* CuAuI<sub>2</sub> (P3m1): WC mean atomic volume 30.4 Å³ per atom
* Ga<sub>4</sub>As<sub>3</sub>Bi (Pmm2), pressurized to 2 GPa: CHGNet 0.3.0 (machine-learned potential) mean atomic volume 24.7 Å³ per atom
* zinc-blende GaSb (F-43m), -2% biaxial strain parallel to (001): SevenNet-l3i5 (machine-learned potential) mean atomic volume 28.6 Å³ per atom
* SnCoAu<sub>2</sub> (C2/m), pressurized to 0.5 GPa: GGA-PBE (remark: doubtful: it relaxed to a cell whose proportions differ from the given one's by over 8%) mean atomic volume 18.5 Å³ per atom
* Ba2TiPbO6 (Amm2), +1.5% biaxial strain in the (001) plane: LDA+U mean atomic volume 14.2 Å³ per atom
* Pt<sub>3</sub>NiGeSi<sub>3</sub> (Pm), -1.2% biaxial strain parallel to (010): PET-OMat-S (machine-learned potential) mean atomic volume 14.8 Å³ per atom
* CoPdNi (P3m1): MACE-MPA-0 (machine-learned potential) mean atomic volume 12.7 Å³ per atom
* PbSi<sub>2</sub>CGe<sub>2</sub> (P3m1): GGA-PBEsol mean atomic volume 18.2 Å³ per atom
* Cr<sub>2</sub>Hg<sub>4</sub>As<sub>3</sub>I<sub>3</sub> (Pm), +0.75% biaxial strain parallel to (100): PET-OMat-S (machine-learned potential) mean atomic volume 33.4 Å³ per atom
* Zr<sub>2</sub>PbBaO<sub>6</sub> (P4/mmm), under uniaxial strain of -0.8% in the [001] direction: GGA-PBEsol mean atomic volume 14.4 Å³ per atom
* Ba2LaNbO6 (C2/m): GGA-PBEsol mean atomic volume 15.8 Å³ per atom; vs experiment: volume = 16.10 Å³/atom (diffraction)
* ordered InTe<sub>0.5</sub>Se<sub>0.25</sub>S<sub>0.25</sub> (P3m1), under uniaxial strain of -0.5% in the [11-20] direction: PBE+D3(BJ) mean atomic volume 31.0 Å³ per atom
* Ga<sub>2</sub>InP<sub>2</sub>As (P3m1): MACE-MPA-0 (machine-learned potential) mean atomic volume 23.8 Å³ per atom
* SnCo<sub>2</sub>Li (Fm-3m): GGA-PBEsol mean atomic volume 12.5 Å³ per atom
* ZrHf<sub>2</sub>Se<sub>6</sub> (Immm): GGA-PBE mean atomic volume 23.5 Å³ per atom
* MnCuO<sub>2</sub> (P-1), pressurized to 4.5 GPa: CHGNet 0.3.0 (machine-learned potential) mean atomic volume 11.5 Å³ per atom; vs experiment: MnCuO2 (C2/m) at ambient pressure: volume = 11.38 Å³/atom (diffraction)
* ordered Cd<sub>0.25</sub>Hg<sub>0.25</sub>Zn<sub>0.5</sub>S (P3m1): GGA-PBE mean atomic volume 23.2 Å³ per atom
* RuCoNi2Si8 (P2/m): GGA-PBE mean atomic volume 13.7 Å³ per atom
* MgZn3O4 (Pm), at 4 GPa: rigid-ion Morse (force field) mean atomic volume 11.4 Å³ per atom
* ordered Ge<sub>0.75</sub>Sn<sub>0.25</sub>Se<sub>0.875</sub>Te<sub>0.125</sub> (Pm), -1.5% biaxial strain parallel to (001): MACE-MPA-0 (machine-learned potential) mean atomic volume 25.2 Å³ per atom
* NiPtCoMn (Pmm2), +0.5% biaxial strain parallel to (100): GGA-PBEsol mean atomic volume 12.3 Å³ per atom
* NbTiO<sub>4</sub> (I-4m2): MACE-MPA-0 (machine-learned potential) mean atomic volume 12.5 Å³ per atom
* NbSiC<sub>2</sub> (P6<sub>3</sub>mc): r²SCAN mean atomic volume 12.3 Å³ per atom
* elpasolite AlNaK<sub>2</sub>F<sub>6</sub>, +1.5% biaxial strain parallel to (111): PBE+D3 mean atomic volume 14.3 Å³ per atom; vs experiment: unstrained AlNaK2F6 (Fm-3m): volume = 13.36 Å³/atom (diffraction)
* Rb<sub>2</sub>TeO<sub>3</sub> (C2/m), +2% biaxial strain parallel to (010): GGA-PBEsol mean atomic volume 23.8 Å³ per atom; vs experiment: unstrained Rb2TeO3 (C2/m): volume = 22.73 Å³/atom (diffraction)
* GeInSbS4 (R3m): DFT-LDA mean atomic volume 21.0 Å³ per atom
* ordered HgS<sub>0.25</sub>Se<sub>0.5</sub>Te<sub>0.25</sub> (Amm2): DFT-LDA mean atomic volume 28.6 Å³ per atom
* half-Heusler NiErSb (F-43m), -0.75% biaxial strain parallel to (001): GGA-PBEsol mean atomic volume 20.2 Å³ per atom; vs experiment: unstrained NiErSb (F-43m): volume = 20.55 Å³/atom (diffraction)
* WTaCN (Cm): PET-OMAD-S (machine-learned potential) mean atomic volume 10.5 Å³ per atom
* ordered CdS<sub>0.5</sub>Te<sub>0.5</sub> (P3m1), +3% biaxial strain parallel to (0001): PBE+D4 mean atomic volume 30.7 Å³ per atom
* Co<sub>7</sub>Hf<sub>4</sub>Ge<sub>6</sub> (Im-3m): GGA-PBE mean atomic volume 14.2 Å³ per atom
* TiHfCN (P4/mmm), +2.25% biaxial strain in the (001) plane: WC mean atomic volume 11.2 Å³ per atom